Simulation summary

1. rhombohedral Y1 Zn1 (space group R-3m, #166): DFT-r2SCAN incompressibility 55 GPa [measured: Y1 Zn1 (Pm-3m): bulk modulus 64.2 GPa (single crystal, from single-crystal elastic constants)]
2. WSTe (space group R3m): HSE06@PBE calculated bandgap energy 0.92 eV
3. tetragonal ordered PbS0.5Te0.5 (space group P4/mmm, #123): DFT-r2SCAN a-axis length 4.446 angstrom, c lattice constant 6.293 angstrom, density ρ 7.662 g/cm³, ⟨d_NN⟩ 3.144 angstrom
4. orthorhombic S1 Se2 Sn3 (space group Immm, #71), on the lattice of Pb3SSe2: DFT-PBE ⟨d_NN⟩ 3.047 angstrom, average Sn-site bond length (6 nearest neighbors) 3.075 angstrom
5. Co3Cu3Cd2N2 (space group P-4m2), +1.6% biaxial strain in the (001) plane: DFT-PBE DOS within ~0.2 eV of E_F 0.452 states/eV per atom, spin polarization near the Fermi level -40.47 %, largest local spin magnetic moment μ_spin 1.027 μ_B, energy relative to the unstrained structure 4.642 meV/atom, half-trace of the in-plane stress tensor (compression negative) 3.847 GPa
6. tetragonal C1 Hf5 N4 (space group I4/mmm, #139), -3% uniaxial strain along [110]: PET-OMat-S (machine-learned potential) volume per atom 11.6 Å³/atom
7. YGaAlN3 (space group I4mm): DFT-PBEsol formation energy from the elements -0.92 eV atom⁻¹
8. Nb1 S2 Se2 W1, freestanding sheet: GFN1-xTB (tight binding) DOS within ~0.2 eV of E_F 0.693 states/eV per atom
9. MnNi2Si (space group Fm-3m): DFT (LDA) DOS within ~0.2 eV of E_F 0.705 states/eV per atom, Fermi velocity averaged over the Fermi surface 3.744 10⁵ m/s, spin polarization near the Fermi level -30.47 %, largest local spin magnetic moment μ_spin 3.163 μ_B
10. O1 Zn1, -1.5% biaxial strain in the (0001) plane: DFT (LDA) calculated minimum direct energy gap 0.724 eV [measured: unstrained O1 Zn1 (P63mc): band gap 3.37 eV (300 K)]
11. Mo1 S4 Zr1, freestanding sheet: SevenNet-l3i5 (machine-learned potential) formation energy from the elements -1.06 eV atom⁻¹
12. tetragonal Cd2 Hf1 O6 Pb1 (space group I4/m, #87): vdW-DF-cx m_e* 0.17 m0
13. Ni8GeSi7 (space group Cm), +1.6% biaxial strain in the (001) plane: DFT-r2SCAN maximum distance from Ge to its first-shell neighbors 2.706 angstrom, (001) out-of-plane strain -1.777 %
14. monoclinic Ge1 Hf1 O6 Si1 (space group P2, #3): WC (remark: doubtful: it includes the strain energy of another functional's geometry) formation energy from the elements -2.50 eV atom⁻¹
15. kyanite (Al2SiO5): PBE0 calculated minimum direct energy gap 8.050 eV [measured: band gap 9.4 eV (kyanite, 300 K, normal-incidence specular reflectance)]
16. hexagonal ordered Ta0.5Nb0.5Co2 (space group P-6m2, #187), +1.2% biaxial strain in the (0001) plane: SevenNet-0 (machine-learned potential) energy relative to the unstrained structure 3.310 meV/atom, half-trace of the in-plane stress tensor (compression negative) 3.382 GPa
17. trigonal Co3 Mo1 Ru2 (space group P3m1, #156): PW91 DOS within ~0.2 eV of E_F 1.162 states/eV per atom, spin polarization near the Fermi level -3.60 %, largest local spin magnetic moment μ_spin 1.238 μ_B
18. zinc-blende GaN (space group F-43m, #216): DFT-PBE v_L (polycrystal) 7.229 km s⁻¹, transverse sound velocity v_t of the polycrystalline aggregate 4.167 km s⁻¹, Debye temperature from elastic wave velocities 605.7 K [measured: GaN (P63mc): transverse speed of sound 4.444 km/s (single crystal, average of measured single-crystal elastic constants), Debye temperature 600 K (298 K); GaN (wurtzite, P63mc): longitudinal speed of sound 8 km/s]
19. trigonal Hg1 S6 Zn5 (space group P3m1, #156): Stillinger-Weber (force field) (remark: without LO-TO splitting) highest optical phonon frequency at Γ 465 1/cm
20. hexagonal In1 Pb1 Si1 (space group P6_3/mmc, #194), at 0.5 GPa: DFT-PBEsol DOS within ~0.2 eV of E_F 0.427 states/eV per atom
21. Ta4VCN4 (space group Cm), +1.5% uniaxial strain along [001]: DFT-PBE volume per atom 10.7 Å³/atom
22. Sr2HfPbO6 (space group I4/m): DFT (LDA) (remark: doubtful) hole effective mass (harmonic mean over directions) 2.530 m0
23. tetragonal Nb1 O6 Sr2 Ti1 (space group P4/mmm, #123): WC DOS within ~0.2 eV of E_F 0.197 states/eV per atom
24. monoclinic Li1 Mo1 O8 P2 (space group P2_1/c, #14), -3% uniaxial strain along [100]: CHGNet 0.3.0 (machine-learned potential) energy relative to the unstrained structure 2.325 meV/atom, uniaxial stress (tension positive) -1.529 GPa